Relaxed structures from a DFT study of Zn on Si's site in GeSi (F-43m)

They can include metastable forms and reference structures, such as a clean host or a free molecule. Learned potentials proposed many of the starting structures, and made any amorphous part.

A periodic cell (Ge27Si26Zn, charge -2), relaxed in r2SCAN with forces of up to 0.11 eV/Å left:
54
Lattice="-8.3202 0 8.3202 0 8.3202 8.3202 -8.3202 8.3202 0" pbc="T T T"
Ge -5.545 2.777 2.772
Ge -8.327 5.564 2.782
Ge -11.079 8.311 2.78
Ge -8.299 11.055 2.757
Si -6.897 6.96 4.143
Si -4.158 4.183 4.159
Si -9.704 9.743 4.158
Ge -2.77 2.774 5.543
Ge -5.569 5.558 5.538
Ge -8.324 8.311 5.532
Ge -8.314 2.767 5.579
Ge -13.86 8.311 5.56
Si -6.882 4.15 6.947
Si -9.693 6.922 6.943
Si -4.149 6.94 6.919
Si -12.472 9.741 6.928
Si -6.935 9.712 6.923
Si -9.704 12.504 6.93
Ge -11.061 2.768 8.324
Ge -8.309 5.51 8.327
Ge -13.856 5.564 8.313
Ge -11.103 8.311 8.314
Ge -5.543 8.319 8.316
Ge -13.87 11.057 8.33
Ge -8.319 11.099 8.32
Ge -11.088 13.877 8.338
Ge -16.593 8.348 8.367
Si -6.93 6.929 9.707
Si -12.494 6.96 9.741
Zn -15.25 9.744 9.694
Si -9.714 9.712 9.705
Si -4.147 9.711 9.708
Si -12.488 12.474 9.662
Si -6.932 12.504 9.707
Si -9.694 15.274 9.673
Si -9.689 4.151 9.755
Ge -13.915 8.359 11.043
Ge -11.099 5.559 11.068
Ge -8.319 8.318 11.096
Ge -11.119 11.089 11.091
Ge -13.871 13.833 11.089
Si -9.717 6.939 12.49
Si -12.503 9.665 12.454
Si -6.93 9.712 12.491
Si -15.297 12.471 12.468
Si -9.699 12.463 12.479
Si -12.485 15.242 12.474
Ge -13.867 11.088 13.839
Ge -11.093 8.355 13.865
Ge -16.616 13.878 13.87
Ge -11.09 13.851 13.869
Si -9.679 9.661 15.28
Si -12.481 12.464 15.259
Si -15.285 15.276 15.268

A periodic cell (Ge27Si26Zn), relaxed in r2SCAN with forces of up to 0.20 eV/Å left:
54
Lattice="-8.3202 0 8.3202 0 8.3202 8.3202 -8.3202 8.3202 0" pbc="T T T"
Ge -2.789 5.545 2.766
Ge -8.318 5.553 2.772
Si -6.897 6.927 4.139
Si -9.675 9.683 4.131
Si -4.165 4.137 4.154
Ge -5.553 5.548 5.53
Ge -8.303 8.306 5.534
Ge -11.095 11.087 5.544
Ge -8.32 13.864 5.555
Si -6.931 4.154 6.923
Si -9.709 6.93 6.928
Si -4.15 6.913 6.919
Si -6.925 9.694 6.927
Si -9.704 12.454 6.937
Si -12.51 9.682 6.964
Ge -5.553 2.836 8.329
Ge -8.328 5.546 8.315
Ge -13.865 5.552 8.318
Ge -11.104 8.307 8.335
Ge -5.54 8.304 8.313
Ge -16.604 8.351 8.343
Ge -8.314 11.076 8.325
Ge -11.08 13.869 8.32
Si -9.713 4.149 9.711
Si -12.497 6.925 9.739
Si -6.933 6.918 9.707
Zn -15.26 9.692 9.7
Si -9.71 9.694 9.713
Si -4.155 9.693 9.699
Si -12.469 12.476 9.71
Si -6.933 12.473 9.704
Si -9.69 15.243 9.671
Ge -8.301 2.826 11.08
Ge -8.326 8.304 11.1
Ge -13.902 8.359 11.055
Ge -11.103 11.077 11.105
Ge -5.553 11.076 11.086
Ge -13.858 13.872 11.104
Ge -11.078 16.629 11.077
Si -9.721 6.912 12.489
Si -12.495 9.649 12.464
Si -6.939 9.692 12.484
Si -15.255 12.472 12.489
Si -9.701 12.462 12.478
Si -12.47 15.252 12.488
Ge -11.096 8.339 13.863
Ge -13.855 11.077 13.854
Ge -8.328 11.075 13.88
Ge -11.091 13.853 13.868
Ge -13.881 16.627 13.879
Si -9.692 9.646 15.265
Si -12.48 12.459 15.256
Si -15.289 15.236 15.264
Ge -11.078 11.074 16.63

A periodic cell (Ge27Si26Zn, atomic moments summing to 1.2 μB), relaxed in r2SCAN with forces of up to 0.18 eV/Å left:
54
Lattice="-8.3202 0 8.3202 0 8.3202 8.3202 -8.3202 8.3202 0" pbc="T T T"
Ge -0.024 2.781 2.788
Ge -8.31 5.566 2.777
Si -6.905 6.956 4.148
Si -4.163 4.17 4.154
Si -9.71 9.699 4.17
Ge -2.77 2.794 5.545
Ge -11.089 5.54 5.549
Ge -5.555 5.558 5.54
Ge -8.313 8.313 5.548
Si -6.922 4.149 6.931
Si -9.699 6.923 6.938
Si -4.159 6.932 6.932
Si -12.466 9.698 6.924
Si -6.93 9.708 6.934
Si -9.695 12.488 6.941
Ge -8.333 0.041 8.3
Ge -5.527 2.782 8.288
Ge -8.315 5.529 8.323
Ge -13.862 5.567 8.325
Ge -2.765 5.56 8.323
Ge -11.088 8.314 8.324
Ge -5.547 8.317 8.323
Ge -8.311 11.095 8.326
Si -9.706 4.15 9.714
Si -6.93 6.922 9.707
Si -12.49 6.957 9.728
Zn -15.249 9.702 9.705
Si -9.703 9.709 9.707
Si -4.158 9.708 9.707
Si -12.477 12.462 9.704
Si -6.93 12.495 9.707
Si -9.689 15.273 9.7
Ge -11.1 5.56 11.084
Ge -8.315 8.317 11.09
Ge -13.868 8.367 11.092
Ge -11.091 11.086 11.101
Ge -5.548 11.095 11.089
Ge -13.867 13.848 11.09
Ge -11.095 16.636 11.094
Si -9.705 6.932 12.478
Si -12.478 9.683 12.479
Si -6.931 9.708 12.479
Si -15.256 12.461 12.48
Si -9.698 12.482 12.476
Si -12.48 15.238 12.477
Ge -8.312 5.557 13.869
Ge -11.095 8.324 13.863
Ge -13.857 11.085 13.866
Ge -8.321 11.089 13.868
Ge -13.864 16.635 13.861
Si -9.714 9.691 15.244
Si -12.483 12.482 15.259
Si -15.261 15.272 15.265
Ge -11.091 11.09 16.637

A periodic cell (Ge27Si26Zn, charge -1, atomic moments summing to 0.6 μB), relaxed in r2SCAN with forces of up to 0.17 eV/Å left:
54
Lattice="-8.3202 0 8.3202 0 8.3202 8.3202 -8.3202 8.3202 0" pbc="T T T"
Ge -8.321 5.561 2.777
Ge -11.077 8.312 2.768
Si -6.897 6.948 4.14
Si -9.69 9.714 4.146
Si -4.16 4.166 4.157
Ge -2.772 2.774 5.544
Ge -5.559 5.559 5.534
Ge -8.313 8.312 5.534
Ge -8.318 2.764 5.57
Ge -13.869 8.311 5.56
Si -6.904 4.159 6.934
Si -9.702 6.929 6.934
Si -4.148 6.934 6.919
Si -12.49 9.713 6.946
Si -6.929 9.708 6.924
Si -9.704 12.485 6.934
Ge -11.068 2.764 8.318
Ge -5.553 2.795 8.331
Ge -8.316 5.534 8.32
Ge -13.86 5.561 8.315
Ge -11.102 8.312 8.324
Ge -5.541 8.316 8.315
Ge -8.316 11.091 8.321
Ge -11.082 13.879 8.329
Ge -16.595 8.357 8.36
Si -9.703 4.159 9.73
Si -12.496 6.948 9.739
Si -6.93 6.929 9.707
Zn -15.254 9.731 9.702
Si -9.712 9.708 9.708
Si -4.15 9.707 9.705
Si -12.477 12.48 9.685
Si -6.931 12.492 9.705
Si -9.689 15.264 9.672
Ge -13.91 8.364 11.049
Ge -8.305 2.795 11.083
Ge -11.103 5.559 11.078
Ge -8.322 8.317 11.097
Ge -11.111 11.086 11.097
Ge -5.547 11.091 11.09
Ge -13.862 13.857 11.095
Si -9.717 6.933 12.489
Si -12.499 9.661 12.459
Si -6.931 9.706 12.488
Si -15.274 12.48 12.48
Si -9.697 12.464 12.478
Si -12.475 15.25 12.482
Ge -13.861 11.087 13.845
Ge -11.092 8.354 13.865
Ge -16.628 13.877 13.874
Ge -11.089 13.852 13.868
Si -9.682 9.659 15.274
Si -12.48 12.464 15.259
Si -15.286 15.262 15.268

A periodic cell (Ge64Si63Zn), relaxed in r2SCAN:
128
Lattice="-11.0936 0 11.0936 0 11.0936 11.0936 -11.0936 11.0936 0" pbc="T T T"
Ge -11.089 8.341 2.771
Ge -5.546 8.316 2.772
Ge -13.846 11.092 2.754
Si -12.437 12.474 4.12
Si -4.158 4.151 4.156
Si -6.938 6.926 4.157
Si -9.667 9.701 4.154
Ge -2.756 2.774 5.53
Ge -5.551 5.545 5.543
Ge -11.092 5.551 5.549
Ge -13.865 8.326 5.545
Ge -8.323 8.315 5.549
Ge -11.074 11.09 5.531
Ge -5.544 0.004 5.55
Ge 0 5.559 5.557
Ge -2.778 8.328 5.551
Si -6.937 4.152 6.935
Si -9.701 6.932 6.936
Si -4.162 6.921 6.933
Si -12.475 9.712 6.926
Si -6.934 9.705 6.929
Si -15.253 12.476 6.935
Si -9.7 12.48 6.925
Si -12.477 15.244 6.932
Ge -11.101 2.771 8.336
Ge -5.565 2.773 8.338
Ge -13.866 5.548 8.322
Ge -8.321 5.558 8.313
Ge -16.642 8.326 8.322
Ge -11.092 8.326 8.314
Ge -5.543 8.329 8.317
Ge -13.868 11.097 8.319
Ge -8.32 11.096 8.32
Ge -11.089 13.861 8.318
Ge -13.865 16.638 8.323
Ge -11.092 19.406 8.319
Si -9.703 4.168 9.706
Si -12.483 6.942 9.704
Si -6.929 6.93 9.702
Si -15.261 9.711 9.712
Si -9.705 9.705 9.706
Si -4.153 9.704 9.706
Si -18.069 12.471 9.749
Si -12.482 12.481 9.707
Si -6.929 12.48 9.703
Si -15.256 15.244 9.71
Si -9.706 15.25 9.704
Si -12.477 18.017 9.711
Ge -11.082 0.02 11.098
Ge -13.85 2.77 11.086
Ge -8.338 2.835 11.113
Ge -16.638 5.551 11.095
Ge -11.1 5.561 11.089
Ge -5.539 5.556 11.093
Ge -19.416 8.34 11.099
Ge -13.873 8.325 11.095
Ge -8.316 8.321 11.092
Ge -16.656 11.09 11.113
Ge -11.094 11.094 11.093
Ge -5.543 11.095 11.092
Ge -13.871 13.861 11.099
Ge -8.319 13.866 11.094
Ge -11.087 16.636 11.101
Ge -13.866 19.408 11.097
Si -12.472 20.792 12.443
Si -12.48 4.166 12.486
Si -15.252 6.933 12.485
Si -9.706 6.932 12.482
Si -18.034 9.702 12.519
Si -12.481 9.705 12.482
Si -6.93 9.706 12.479
Zn -20.804 12.438 12.48
Si -15.263 12.479 12.488
Si -9.706 12.477 12.482
Si -4.149 12.479 12.473
Si -12.484 15.249 12.482
Si -6.93 15.249 12.48
Si -18.025 15.26 12.48
Si -15.256 18.024 12.477
Si -9.706 18.032 12.482
Ge -11.069 2.836 13.851
Ge -13.875 5.558 13.866
Ge -11.096 8.321 13.871
Ge -19.423 11.118 13.86
Ge -13.868 11.095 13.868
Ge -8.318 11.094 13.87
Ge -16.653 13.864 13.877
Ge -11.094 13.866 13.87
Ge -5.543 13.86 13.862
Ge -13.867 16.646 13.867
Ge -8.325 16.635 13.863
Ge -19.406 16.655 13.876
Ge -16.631 19.421 13.867
Si -15.244 20.808 15.249
Si -12.486 6.93 15.259
Si -15.259 9.704 15.254
Si -9.709 9.706 15.257
Si -18.028 12.445 15.254
Si -12.485 12.48 15.259
Si -6.931 12.481 15.256
Si -9.707 15.249 15.258
Si -20.803 15.263 15.26
Si -15.256 15.251 15.252
Si -18.02 18.037 15.259
Si -12.475 18.03 15.25
Ge -16.637 11.104 16.645
Ge -11.096 11.094 16.644
Ge -19.404 13.866 16.629
Ge -13.871 13.871 16.647
Ge -8.325 13.86 16.645
Ge -16.639 16.643 16.642
Ge -19.413 19.419 16.648
Si -12.483 9.704 18.034
Si -15.255 12.467 18.026
Si -9.715 12.479 18.037
Si -18.028 15.251 18.026
Si -12.476 15.25 18.031
Si -20.805 18.025 18.026
Si -15.252 18.026 18.028
Si -18.032 20.806 18.036
Ge -13.873 11.107 19.408
Ge -8.34 11.09 19.432
Ge -16.634 13.87 19.41
Ge -19.414 16.646 19.413
Si -12.478 12.442 20.802
Si -15.249 15.249 20.805
Si -18.031 18.03 20.806
Si -20.839 20.789 20.806

A periodic cell (Ge64Si63Zn, charge -1, atomic moments summing to 0.6 μB), relaxed in r2SCAN:
128
Lattice="-11.0936 0 11.0936 0 11.0936 11.0936 -11.0936 11.0936 0" pbc="T T T"
Ge -11.092 8.34 2.772
Ge -13.844 11.091 2.762
Si -12.457 12.494 4.137
Si -4.16 4.159 4.155
Si -6.937 6.934 4.156
Si -9.671 9.707 4.154
Ge -2.768 2.773 5.54
Ge -5.552 5.547 5.542
Ge -13.867 8.321 5.545
Ge -8.327 8.317 5.547
Ge -16.638 11.093 5.548
Ge -11.085 11.09 5.527
Ge -11.094 5.549 5.551
Si -6.938 4.159 6.933
Si -9.7 6.936 6.932
Si -4.162 6.931 6.931
Si -12.476 9.711 6.926
Si -6.935 9.708 6.928
Si -15.254 12.48 6.933
Si -9.704 12.481 6.918
Si -12.478 15.251 6.934
Ge -11.095 2.769 8.343
Ge -5.553 2.773 8.326
Ge -13.866 5.544 8.322
Ge -2.772 5.547 8.322
Ge -8.326 5.557 8.312
Ge -16.642 8.32 8.32
Ge -11.094 8.319 8.315
Ge -5.547 8.328 8.319
Ge -19.425 11.09 8.343
Ge -13.869 11.093 8.319
Ge -8.324 11.097 8.316
Ge -11.089 13.86 8.317
Ge -11.089 19.408 8.317
Si -9.687 4.165 9.708
Si -12.479 6.935 9.708
Si -6.933 6.933 9.704
Si -15.261 9.711 9.711
Si -9.707 9.705 9.704
Si -4.156 9.709 9.706
Si -18.05 12.494 9.73
Si -12.482 12.482 9.705
Si -6.93 12.48 9.703
Si -15.254 15.251 9.709
Si -9.708 15.254 9.703
Si -12.479 18.025 9.709
Ge -13.843 2.768 11.091
Ge -8.335 2.803 11.11
Ge -16.636 5.549 11.093
Ge -11.096 5.543 11.091
Ge -5.539 5.555 11.096
Ge -19.415 8.341 11.095
Ge -13.873 8.32 11.093
Ge -8.322 8.319 11.095
Ge -22.174 11.108 11.105
Ge -16.66 11.09 11.103
Ge -11.095 11.092 11.093
Ge -5.543 11.096 11.095
Ge -13.87 13.86 11.098
Ge -8.319 13.866 11.092
Ge -11.089 16.641 11.098
Ge -13.869 19.409 11.098
Si -12.474 20.797 12.443
Si -12.478 4.165 12.499
Si -15.255 6.936 12.487
Si -9.707 6.925 12.48
Si -18.034 9.708 12.516
Si -12.483 9.705 12.481
Si -6.931 9.706 12.479
Zn -20.803 12.462 12.478
Si -15.269 12.481 12.483
Si -9.707 12.481 12.48
Si -4.146 12.481 12.476
Si -18.027 15.259 12.462
Si -12.484 15.254 12.479
Si -6.931 15.253 12.48
Si -15.254 18.028 12.473
Si -9.707 18.039 12.48
Ge -11.076 2.804 13.853
Ge -13.875 5.556 13.861
Ge -16.64 8.318 13.86
Ge -11.092 8.319 13.865
Ge -19.43 11.11 13.853
Ge -13.871 11.097 13.864
Ge -8.32 11.093 13.867
Ge -16.662 13.863 13.871
Ge -11.095 13.867 13.868
Ge -5.545 13.86 13.862
Ge -19.41 16.637 13.871
Ge -13.871 16.643 13.868
Ge -8.325 16.639 13.862
Ge -16.634 19.414 13.868
Si -18.033 12.441 15.248
Si -15.26 15.247 15.249
Si -12.475 18.03 15.248
Si -15.245 20.807 15.247
Si -12.483 6.933 15.254
Si -15.259 9.708 15.252
Si -9.708 9.705 15.256
Si -12.484 12.48 15.257
Si -6.933 12.481 15.254
Si -20.819 15.26 15.255
Si -9.707 15.254 15.256
Si -18.027 18.03 15.253
Ge -11.092 5.556 16.648
Ge -13.868 8.327 16.64
Ge -16.638 11.103 16.643
Ge -11.092 11.096 16.644
Ge -19.41 13.863 16.619
Ge -13.871 13.868 16.646
Ge -8.326 13.86 16.643
Ge -16.641 16.639 16.64
Ge -19.413 19.414 16.647
Si -12.481 9.709 18.031
Si -15.255 12.468 18.026
Si -9.71 12.48 18.041
Si -18.032 15.247 18.021
Si -12.473 15.246 18.034
Si -20.809 18.028 18.026
Si -15.253 18.024 18.027
Si -18.033 20.807 18.035
Ge -13.872 11.106 19.409
Ge -16.634 13.868 19.409
Ge -19.413 16.643 19.41
Si -12.475 12.441 20.804
Si -15.246 15.246 20.807
Si -18.033 18.03 20.806
Si -20.839 20.796 20.805

A periodic cell (Ge64Si63Zn, charge -2), relaxed in r2SCAN:
128
Lattice="-11.0936 0 11.0936 0 11.0936 11.0936 -11.0936 11.0936 0" pbc="T T T"
Ge -5.541 2.774 2.777
Ge -8.319 5.553 2.776
Ge -11.091 8.338 2.772
Ge -13.844 11.094 2.771
Si -4.151 4.162 4.165
Si -6.929 6.942 4.164
Si -9.672 9.714 4.151
Si -12.467 12.512 4.15
Ge -5.548 5.546 5.546
Ge -13.867 8.319 5.547
Ge -11.09 11.094 5.528
Ge -13.866 13.85 5.548
Ge -8.318 2.773 5.553
Ge -11.097 5.545 5.55
Ge -8.336 8.317 5.551
Ge -16.638 11.088 5.552
Si -6.928 4.162 6.942
Si -9.703 6.931 6.936
Si -4.159 6.933 6.935
Si -12.472 9.711 6.928
Si -6.93 9.702 6.926
Si -15.254 12.487 6.935
Si -9.71 12.479 6.926
Si -12.484 15.257 6.924
Ge -11.088 2.766 8.344
Ge -13.864 5.542 8.325
Ge -8.332 5.549 8.319
Ge -16.642 8.32 8.323
Ge -11.097 8.316 8.322
Ge -5.548 8.322 8.323
Ge -19.417 11.096 8.346
Ge -13.871 11.088 8.318
Ge -8.32 11.091 8.314
Ge -16.64 13.851 8.322
Ge -11.099 13.869 8.314
Ge -5.546 13.868 8.322
Ge -13.864 16.638 8.324
Si -9.668 4.147 9.716
Si -12.47 6.92 9.718
Si -6.929 6.926 9.705
Si -15.26 9.711 9.717
Si -9.704 9.703 9.706
Si -4.152 9.702 9.705
Si -18.037 12.514 9.722
Si -12.483 12.48 9.704
Si -6.935 12.476 9.707
Si -15.263 15.257 9.704
Si -9.709 15.254 9.705
Si -12.483 18.036 9.705
Ge -13.845 2.766 11.101
Ge -16.638 5.546 11.092
Ge -11.088 5.518 11.1
Ge -19.416 8.34 11.099
Ge -13.866 8.316 11.092
Ge -8.319 8.313 11.094
Ge -22.169 11.113 11.115
Ge -16.661 11.094 11.099
Ge -11.097 11.089 11.092
Ge -5.542 11.091 11.092
Ge -19.434 13.846 11.116
Ge -13.873 13.869 11.09
Ge -8.32 13.868 11.095
Ge -16.639 16.642 11.109
Ge -11.096 16.645 11.091
Ge -13.869 19.412 11.11
Si -18.035 15.24 12.445
Si -12.468 20.808 12.447
Si -12.47 4.146 12.518
Si -15.252 6.931 12.486
Si -9.707 6.922 12.481
Si -18.039 9.717 12.517
Si -12.482 9.703 12.485
Si -6.931 9.704 12.48
Zn -20.801 12.482 12.479
Si -15.261 12.479 12.478
Si -9.707 12.477 12.48
Si -4.152 12.476 12.483
Si -12.482 15.254 12.478
Si -6.931 15.254 12.484
Si -15.253 18.026 12.477
Si -9.708 18.033 12.48
Ge -19.436 11.113 13.848
Ge -22.166 13.844 13.848
Ge -13.867 5.547 13.855
Ge -16.638 8.319 13.853
Ge -11.094 8.313 13.869
Ge -13.874 11.092 13.868
Ge -8.318 11.092 13.871
Ge -16.662 13.86 13.864
Ge -11.094 13.868 13.868
Ge -19.418 16.615 13.863
Ge -13.869 16.64 13.872
Ge -16.64 19.41 13.872
Si -18.037 12.443 15.245
Si -20.835 15.239 15.244
Si -15.262 15.243 15.247
Si -18.035 18.014 15.246
Si -12.473 18.032 15.248
Si -15.246 20.806 15.247
Si -12.483 6.925 15.258
Si -15.261 9.703 15.257
Si -9.709 9.704 15.257
Si -12.48 12.476 15.254
Si -6.93 12.48 15.258
Si -9.703 15.254 15.256
Ge -13.865 8.322 16.64
Ge -16.638 11.106 16.644
Ge -11.095 11.092 16.648
Ge -19.418 13.86 16.62
Ge -13.866 13.868 16.642
Ge -22.172 16.641 16.641
Ge -16.642 16.636 16.64
Ge -19.41 19.41 16.642
Si -12.483 9.703 18.036
Si -15.254 12.477 18.027
Si -9.704 12.477 18.037
Si -18.035 15.242 18.02
Si -12.471 15.242 18.038
Si -20.805 18.025 18.027
Si -15.253 18.023 18.029
Si -18.036 20.806 18.037
Ge -13.871 11.107 19.412
Ge -19.41 16.641 19.413
Ge -22.171 19.412 19.413
Si -12.472 12.442 20.81
Si -15.244 15.242 20.811
Si -18.034 18.032 20.81
Si -20.836 20.81 20.814

A periodic cell (Ge27Si26Zn, charge -1, net moment 1 μB), relaxed in HSE06 with forces of up to 0.14 eV/Å left:
54
Lattice="-8.3202 0 8.3202 0 8.3202 8.3202 -8.3202 8.3202 0" pbc="T T T"
Ge -8.32 5.554 2.776
Si -6.901 6.939 4.146
Si -9.689 9.704 4.146
Si -4.162 4.165 4.154
Ge -2.773 2.778 5.544
Ge -5.551 5.556 5.537
Ge -8.308 8.309 5.538
Ge -8.32 2.762 5.562
Si -6.917 4.169 6.925
Si -9.705 6.934 6.932
Si -4.151 6.937 6.923
Si -12.492 9.704 6.947
Si -6.93 9.709 6.928
Si -9.702 12.483 6.935
Ge -11.075 2.762 8.316
Ge -5.541 2.825 8.319
Ge -8.318 5.542 8.319
Ge -13.861 5.553 8.317
Ge -16.617 8.335 8.337
Ge -11.099 8.309 8.329
Ge -5.542 8.317 8.317
Ge -8.315 11.089 8.322
Ge -11.083 13.876 8.322
Si -9.712 4.168 9.719
Si -12.491 6.939 9.735
Si -6.93 6.934 9.706
Zn -15.255 9.713 9.702
Si -9.708 9.709 9.708
Si -4.153 9.709 9.704
Si -12.468 12.491 9.697
Si -6.931 12.489 9.706
Si -9.695 15.256 9.678
Ge -8.316 2.824 11.096
Ge -11.101 5.557 11.086
Ge -13.888 8.342 11.071
Ge -8.32 8.316 11.096
Ge -11.103 11.084 11.099
Ge -5.548 11.088 11.089
Ge -13.861 13.866 11.096
Ge -11.082 16.631 11.084
Si -9.714 6.937 12.486
Si -12.49 9.669 12.467
Si -6.932 9.709 12.484
Si -15.262 12.491 12.49
Si -9.7 12.47 12.479
Si -12.473 15.254 12.484
Ge -11.093 8.342 13.864
Ge -13.859 11.084 13.854
Ge -16.635 13.876 13.873
Ge -11.089 13.854 13.868
Ge -13.873 16.63 13.875
Si -9.693 9.666 15.264
Si -12.478 12.47 15.257
Si -15.28 15.255 15.262

A periodic cell (Ge27Si26Zn, charge -2), relaxed in HSE06:
54
Lattice="-8.3202 0 8.3202 0 8.3202 8.3202 -8.3202 8.3202 0" pbc="T T T"
Ge -5.543 2.778 2.776
Ge -8.322 5.559 2.778
Ge -11.079 8.312 2.779
Ge -8.314 11.071 2.772
Si -6.9 6.954 4.147
Si -4.155 4.184 4.162
Si -9.707 9.742 4.161
Ge -2.77 2.772 5.543
Ge -5.565 5.557 5.538
Ge -8.323 8.313 5.533
Ge -8.31 2.766 5.572
Ge -13.857 8.313 5.561
Si -6.884 4.155 6.943
Si -9.696 6.926 6.941
Si -4.151 6.94 6.921
Si -12.471 9.744 6.928
Si -6.934 9.711 6.924
Si -9.709 12.501 6.93
Ge -11.066 2.766 8.327
Ge -8.311 5.515 8.325
Ge -13.86 5.56 8.315
Ge -11.103 8.313 8.313
Ge -5.543 8.318 8.317
Ge -13.862 11.071 8.322
Ge -8.32 11.097 8.316
Ge -11.087 13.877 8.335
Ge -16.607 8.334 8.352
Si -6.93 6.93 9.707
Si -12.488 6.952 9.737
Zn -15.254 9.743 9.7
Si -9.712 9.712 9.703
Si -4.152 9.71 9.711
Si -12.483 12.478 9.664
Si -6.931 12.496 9.706
Si -9.697 15.27 9.676
Si -9.695 4.156 9.751
Ge -11.096 5.557 11.074
Ge -13.9 8.342 11.056
Ge -8.32 8.318 11.095
Ge -11.113 11.089 11.09
Ge -13.867 13.838 11.089
Si -9.715 6.94 12.488
Si -12.499 9.67 12.459
Si -6.926 9.709 12.488
Si -15.293 12.478 12.471
Si -9.698 12.466 12.479
Si -12.483 15.247 12.475
Ge -13.868 11.09 13.843
Ge -11.093 8.35 13.864
Ge -16.622 13.874 13.871
Ge -11.09 13.852 13.869
Si -9.684 9.667 15.273
Si -12.48 12.466 15.26
Si -15.283 15.27 15.261

A periodic cell (Ge27Si26Zn, net moment 2 μB), relaxed in HSE06 with forces of up to 0.15 eV/Å left:
54
Lattice="-8.3202 0 8.3202 0 8.3202 8.3202 -8.3202 8.3202 0" pbc="T T T"
Ge -0.053 2.813 2.813
Ge -8.308 5.56 2.777
Si -4.163 4.166 4.153
Si -6.907 6.948 4.156
Si -9.714 9.681 4.175
Ge -2.77 2.794 5.545
Ge -11.089 5.539 5.548
Ge -5.544 5.553 5.542
Ge -2.774 8.317 5.544
Ge -8.307 8.309 5.555
Ge -5.535 11.082 5.553
Si -6.936 4.162 6.918
Si -9.702 6.926 6.935
Si -4.16 6.936 6.933
Si -12.462 9.681 6.921
Si -6.93 9.71 6.938
Si -9.695 12.482 6.941
Ge -5.505 2.813 8.261
Ge -8.316 5.538 8.321
Ge -13.862 5.561 8.327
Ge -2.766 5.555 8.314
Ge -11.083 8.31 8.329
Ge -5.546 8.315 8.322
Ge -8.309 11.093 8.327
Ge -2.78 11.088 8.313
Si -9.717 4.161 9.699
Si -12.483 6.949 9.726
Si -6.931 6.93 9.706
Zn -15.245 9.694 9.712
Si -9.698 9.71 9.707
Si -4.163 9.71 9.705
Si -12.47 12.471 9.718
Si -6.93 12.494 9.708
Si -9.697 15.266 9.707
Ge -11.098 5.555 11.093
Ge -13.845 8.347 11.116
Ge -8.315 8.315 11.091
Ge -2.783 8.314 11.09
Ge -11.083 11.082 11.103
Ge -5.548 11.094 11.089
Ge -13.866 13.859 11.091
Si -9.704 6.936 12.477
Si -12.469 9.691 12.488
Si -6.932 9.711 12.474
Si -15.242 12.473 12.488
Si -9.7 12.488 12.475
Si -12.477 15.242 12.481
Ge -8.322 5.554 13.869
Ge -5.547 8.313 13.854
Ge -8.323 11.087 13.858
Si -9.723 9.703 15.234
Si -12.483 12.488 15.256
Si -15.253 15.265 15.257
Ge -8.356 8.341 16.596

A periodic cell (Ge27Si26Zn), relaxed in HSE06:
54
Lattice="-8.3202 0 8.3202 0 8.3202 8.3202 -8.3202 8.3202 0" pbc="T T T"
Ge -8.317 5.557 2.773
Ge -2.787 5.554 2.771
Si -6.896 6.931 4.144
Si -9.664 9.672 4.123
Si -4.165 4.146 4.151
Ge -2.773 2.776 5.543
Ge -11.089 5.543 5.547
Ge -5.545 5.554 5.531
Ge -8.293 8.31 5.54
Ge -8.323 13.876 5.561
Si -6.94 4.174 6.915
Si -9.712 6.946 6.925
Si -4.152 6.926 6.924
Si -6.925 9.705 6.933
Si -9.7 12.46 6.939
Si -12.516 9.671 6.971
Ge -8.306 0.025 8.323
Ge -5.535 2.889 8.31
Ge -13.864 5.557 8.319
Ge -8.326 5.563 8.311
Ge -11.099 8.312 8.344
Ge -5.541 8.312 8.317
Ge -8.309 11.084 8.328
Ge -11.074 13.877 8.315
Si -9.719 4.173 9.696
Si -12.494 6.932 9.739
Si -6.931 6.929 9.706
Zn -15.252 9.661 9.706
Si -9.704 9.706 9.712
Si -4.158 9.707 9.7
Si -12.459 12.496 9.717
Si -6.931 12.486 9.706
Si -9.692 15.25 9.673
Ge -8.321 2.889 11.104
Ge -13.874 8.347 11.089
Ge -8.32 8.312 11.096
Ge -2.762 8.314 11.07
Ge -11.097 11.081 11.102
Ge -5.552 11.085 11.085
Ge -13.855 13.885 11.102
Si -9.714 6.926 12.484
Si -12.482 9.668 12.477
Si -6.937 9.707 12.479
Si -15.242 12.498 12.502
Si -9.704 12.475 12.479
Si -12.467 15.264 12.489
Ge -11.091 8.338 13.866
Ge -5.566 8.312 13.872
Ge -13.856 11.082 13.862
Ge -8.326 11.082 13.872
Si -9.699 9.667 15.257
Si -12.477 12.475 15.254
Si -15.286 15.247 15.263
Ge -11.083 11.082 16.631

A periodic cell (Ge27Si26Zn, charge -1, net moment 1 μB), relaxed in DD-RSH-CAM with forces of up to 0.12 eV/Å left:
54
Lattice="-8.3202 0 8.3202 0 8.3202 8.3202 -8.3202 8.3202 0" pbc="T T T"
Ge -8.321 5.554 2.777
Si -6.901 6.938 4.147
Si -4.163 4.165 4.154
Si -9.694 9.704 4.15
Ge -2.773 2.778 5.544
Ge -5.551 5.557 5.536
Ge -8.309 8.308 5.538
Ge -8.321 2.762 5.564
Si -6.915 4.17 6.923
Si -9.704 6.933 6.932
Si -4.151 6.937 6.923
Si -12.487 9.703 6.942
Si -6.93 9.709 6.928
Si -9.702 12.482 6.935
Ge -11.074 2.762 8.315
Ge -5.529 2.829 8.308
Ge -8.318 5.541 8.319
Ge -13.86 5.554 8.316
Ge -16.62 8.331 8.335
Ge -11.098 8.309 8.328
Ge -5.542 8.317 8.316
Ge -8.314 11.089 8.323
Ge -11.083 13.877 8.322
Si -9.714 4.17 9.72
Si -12.49 6.939 9.735
Si -6.93 6.934 9.706
Zn -15.255 9.724 9.701
Si -9.709 9.709 9.708
Si -4.152 9.709 9.704
Si -12.465 12.492 9.697
Si -6.931 12.491 9.706
Si -9.696 15.255 9.678
Ge -8.328 2.828 11.108
Ge -11.102 5.557 11.086
Ge -13.886 8.339 11.073
Ge -8.32 8.316 11.096
Ge -11.104 11.084 11.1
Ge -5.548 11.088 11.089
Ge -13.861 13.865 11.096
Ge -11.082 16.63 11.085
Si -9.714 6.936 12.486
Si -12.49 9.667 12.467
Si -6.932 9.708 12.485
Si -15.263 12.492 12.492
Si -9.699 12.469 12.48
Si -12.473 15.253 12.484
Ge -11.093 8.343 13.864
Ge -13.858 11.084 13.852
Ge -16.635 13.877 13.874
Ge -11.089 13.854 13.868
Ge -13.872 16.629 13.875
Si -9.693 9.664 15.264
Si -12.478 12.469 15.257
Si -15.28 15.254 15.261
